Calculated properties

Sr3As4 (Fdd2, orthorhombic) by strained cells' levels (r2SCAN, without spin-orbit coupling) -> hole deformation potential 1.6 eV
SnHfO4 (1 1 -1) surface (P2/c, monoclinic) by r²SCAN -> γ_surf 1.39 J/m²
LaHBr2 (P6_3/mmc, hexagonal) by HSE06 -> calculated min. direct gap 4.90 eV
SnSc2P (10-11) surface (P6_3/mmc, hexagonal) by r²SCAN -> γ_surf 1.11 J/m²
CdI2-type SiS2 (P-3m1) by PBEsol, with the gap widened to HSE06's -> ion-clamped dielectric constant (Eg increased to the HSE06 value) 6.5, static permittivity εs (HSE06-corrected band gap) 10.4
Mg2Ge3O8 (C2/m) by HSE06 -> calculated min. direct gap 5.66 eV, calculated density 4.88 g/cm³, signed distance to the hull of all other phases (positive above) 31 meV per atom
CuPbF6 (P-1, triclinic) by r2SCAN+U -> bulk modulus B0 28 GPa
Ga9Rh3Y2 (0 0 1) surface (Cmcm, orthorhombic) by r²SCAN -> γ_surf 1.39 J/m²
RuY2Ge2 (C2/m, monoclinic) by r²SCAN -> E_form -0.88 eV atom⁻¹
V3PaO6 (R3, rhombohedral) by r2SCAN+U with the gap of HSE06, with independent particles -> film k at 193 nm 0.71, 193 nm refractive index (RI) of the film 2.54
NbGeAs (P4/nmm, tetragonal), gap: HSE06, wavelength: 365, period: 100, width: 30, height: 200 by r2SCAN, with independent particles -> 365 nm refractive index (RI) of the film 4.24, film k at 365 nm 2.85
low-temperature Sn2Co3 by r2SCAN, for the best-conducting or the mean polarisation (remark: above a zero of ε1 at 2.86 eV that is too damped to count) -> energy ħω_pl of the lowest plasma resonance (highest-conductivity or mean polarisation) 15.61 eV
Zn2PrGe2 (I4/mmm, tetragonal) by r²SCAN -> bulk modulus B0 81 GPa
Mg2HgZnSe4 (I-42m) by r2SCAN+rVV10 -> calculated density 5.09 g/cm³, signed distance to the hull of all other phases (positive above) 26 meV per atom, cohesive energy 3.08 eV atom⁻¹
β-Ca2SiO4 by r²SCAN -> calculated bandgap energy 5.64 eV
Lu2LiTe3 (Immm, orthorhombic) by r2SCAN+rVV10 -> V/N 27.0 Å³/atom
Ta2ZrC3 (Immm, orthorhombic) by Eliashberg theory (on r2SCAN's linear response, with PBEsol's spin-orbit correction) -> coherence length ξ of the defect-free superconductor from r2SCAN, with any correction for spin-orbit interaction 99 nm, electron–phonon coupling constant times mean square phonon energy (r2SCAN, including any spin–orbit correction) 1224 meV², ω_log (r2SCAN, with any SOC correction) 24.4 meV
Ga2Mn3Lu3Si (P-62m, hexagonal) by r²SCAN -> calculated density 8.44 g/cm³, signed distance to the hull of all other phases (positive above) 14 meV per atom, cohesive energy 4.20 eV atom⁻¹, density of states at the Fermi level 0.42 per eV per atom
FeTiAs (Pnma, orthorhombic) by r²SCAN -> E_form -0.67 eV atom⁻¹
BeCd3Se4 (I-42m, tetragonal), carriers: holes by a thermal average over PBEsol's bands (fitted to HSE06's, with spin-orbit coupling) -> conductivity effective mass of holes from the HSE06 band structure 0.784 m_0
In2Zn3S6 (R3, rhombohedral) by r2SCAN+rVV10 -> modulus of elasticity in shear 25 GPa, elastic modulus 65 GPa
pyrite-type MgSe2 (Pa-3, cubic) by HSE06 -> calculated bandgap energy 2.67 eV
vasilite (Pd16S7) by r²SCAN -> E_form -0.32 eV atom⁻¹; vs measured: formation enthalpy -579 kJ/mol, or -0.261 eV per atom (give or take 0.016, at 298 K, by high-temperature mixing calorimetry)
Zn2CdMgTe4 (I-42m, tetragonal) by AMSET without the carriers' screening of phonons (r2SCAN's bands fitted to HSE06's, with spin-orbit coupling) -> fraction of hole scattering due to polar phonons in the pure crystal at 900 K 93 %, AMSET peak σS² along the most favorable axis divided by σS² along the least favorable axis at equal p-type doping and 900 K 1.0, peak thermoelectric power factor (PF) for holes along the most favorable axis calculated with AMSET at 900 K 14.8 μW/(cm K²), AMSET electrical conductivity at 900 K for a hole concentration of 10¹⁹ cm⁻³ 20 S/cm, μp from AMSET at 900 K and 10¹⁹ holes/cm³ 13 cm2/V·s
In4As3Se (I-42m, tetragonal) by linear response in r2SCAN -> λep 0.36
3R-TaS2, start: PBEsol by G0W0 from PBEsol -> G0W0 quasiparticle weight at the Fermi level (PBEsol starting point) 0.639, quasiparticle band narrowing at the Fermi energy (G₀W₀ on top of PBEsol) -23 %, occupied band width W_occ (G0W0 starting from PBEsol) 6.41 eV
Ga2SiO5 (Pnnm) by Boltzmann equation in r2SCAN -> wave-like tunneling fraction of the lattice thermal conductivity at room temperature from the Boltzmann transport equation with r2SCAN 10.00 %, average frequency-normalised phonon linewidth at room temperature (Boltzmann transport, r2SCAN) 2.91 %, mean phonon thermal conductivity at room temperature calculated with the r2SCAN functional 5.35 W/(m K)
RhSbSe (P213), (100) surface by r2SCAN+rVV10 -> γ_surf 1.23 J/m²
defect chalcopyrite Ga2CoS4 by HSE06 with independent particles, at long wavelengths -> Δn(ω→0) (IPA on HSE06 bands) 0.013, HSE06 independent-particle refractive index in the long-wavelength limit 2.31
Zr3SiC (Cmcm, orthorhombic) by r2SCAN, from the optical spectrum -> Drude plasma frequency 3.79 eV
tetradymite (Bi2Te2S) (R-3m) by HSE06 -> calculated min. direct gap 0.66 eV; vs measured: band gap 0.22 eV (polycrystal, from the Seebeck coefficient against temperature)
Co8MnY3 (R3m, rhombohedral) by r2SCAN, from the optical spectrum -> Drude plasma frequency 2.91 eV